- ZrSe3 [P21/m], +0.75% uniaxial strain along [100]: rev-vdW-DF2 (remark: doubtful: the gap is so narrow that the bands may be crossed or inverted) theoretical direct gap Eg,dir 0.452 eV
- anatase HfO2 [I41/amd]: PBEsol mean atomic volume 13.6 A^3/atom; vs lab value: HfO2 (P21/c): volume 11.53 Å³/atom (diffraction)